First-principles data

vdW-DF3-opt1 predicts that RbTl3I4 (Cmmm) has a cell volume per atom of 42.5 Å³/atom.
PBEsol gives Hf4AuC2As (P-6m2) a cell volume per atom of 15.8 Å³/atom.
PET-OMAD-S (machine-learned potential) gives NbRuIrCu (Pmmm) (ε_biax = +2.4% in the (001) plane) a cell volume per atom of 14.3 Å³/atom.
PET-OMAD-S (machine-learned potential) predicts that Cs2BaSrTe2F2 (P4mm) (at p = 3 GPa) has a cell volume per atom of 28.8 Å³/atom.
SevenNet-l3i5 (machine-learned potential) gives Ti6C3N2 (C2/m) (ε_biax = -1% in the (010) plane) a cell volume per atom of 10.8 Å³/atom.
HSE06 predicts that LaHfSbO6 (P312) has a cell volume per atom of 14.3 Å³/atom.
PBEsol predicts that Au8Zn2Al (C2/m) (ε_biax = -1% in the (100) plane) has a cell volume per atom of 16.2 Å³/atom.
PBEsol predicts that Ag7In (Fm-3m) has a cell volume per atom of 17.2 Å³/atom.
PBEsol predicts that Mg2Zn5S5Se2 (Cm) has a cell volume per atom of 21.0 Å³/atom.
PET-OMat-S (machine-learned potential) gives TiPtNi2Si4 (Pm) (uniaxial strain ∥ [001]: -3%) a cell volume per atom of 13.8 Å³/atom.
r2SCAN predicts that Bi2RuTiO6 (C2/m) (at p = 12 GPa) has a cell volume per atom of 11.8 Å³/atom.
MACE-MPA-0 (machine-learned potential) predicts that WIr3 (Pm-3m) has a cell volume per atom of 14.7 Å³/atom. When WIr3 (P63/mmc) is measured, the volume is 14.35 Å³/atom (diffraction).
PBEsol gives VNi (I41/amd) a cell volume per atom of 11.7 Å³/atom.
MACE-MPA-0 (machine-learned potential) predicts that Co2VGeSi2 (P4/mmm) has a cell volume per atom of 11.6 Å³/atom.
r2SCAN gives Cd6S5Se (R3m) a cell volume per atom of 26.0 Å³/atom.
MS-B86bl predicts that WCoNi2Al4 (P4/mmm) has a cell volume per atom of 12.8 Å³/atom.
PBEsol predicts that YAg2In2 (I4/mmm) has a cell volume per atom of 22.3 Å³/atom.
PET-OMat-S (machine-learned potential) predicts that orthorhombic antiperovskite Ca3SiO (Pnma) (at p = 4.5 GPa) has a cell volume per atom of 19.8 Å³/atom. Experimentally, Ca3SiO (Pnma) at ambient pressure has a volume of 20.98 Å³/atom (diffraction).
PET-MAD-S 1.6 (machine-learned potential) predicts that AgZnIn2 (R-3m) has a cell volume per atom of 20.5 Å³/atom.
PBEsol gives ZrVCu2Ge4 (P4mm) a cell volume per atom of 14.9 Å³/atom.
HSE06 predicts that K5AuCl4 (C2/m) has a cell volume per atom of 33.5 Å³/atom.
HSE06 gives ScSeTe (P-1) a cell volume per atom of 26.6 Å³/atom.
MACE-MPA-0 (machine-learned potential) gives Ba3CaIr2O8 (P-3m1) a cell volume per atom of 17.2 Å³/atom.
r2SCAN gives In6S7 (P21/m) (ε_biax = -1.5% in the (001) plane) a cell volume per atom of 23.1 Å³/atom. Measurements on unstrained In6S7 (P21/m) find a volume of 22.86 Å³/atom (diffraction).
r2SCAN+D3(BJ)-ATM gives C4HN5 (P21/c) (at 2 GPa) a cell volume per atom of 11.1 Å³/atom. Measurements on C4HN5 (P21/c) at ambient pressure find a volume of 12.52 Å³/atom (110 K, diffraction).
BEEF-vdW predicts that Nb2Ru3IrCo2 (Pmm2) (at p = 10 GPa) has a cell volume per atom of 13.6 Å³/atom.
SevenNet-l3i5 (machine-learned potential) gives Hg5Mg2Se7 (R-3m) a cell volume per atom of 23.6 Å³/atom.
PBEsol gives SnB2VO6 (R-3) (uniaxial strain ∥ [0001]: -0.8%) a cell volume per atom of 10.7 Å³/atom.
r2SCAN+D3(BJ) gives Mo4Se5Te3 (P3m1) a cell volume per atom of 22.2 Å³/atom.
optB88-vdW predicts that La2CuN3 (Immm) has a cell volume per atom of 15.3 Å³/atom.
PBEsol gives Y3Sc2SiTe5 (C2/m) (ε_biax = -1.6% in the (010) plane) a cell volume per atom of 27.6 Å³/atom.
r2SCAN+D3(BJ) predicts that C8O4Se2 (Pnnm) has a cell volume per atom of 14.8 Å³/atom. In the lab, it shows a volume of 15.39 Å³/atom (diffraction).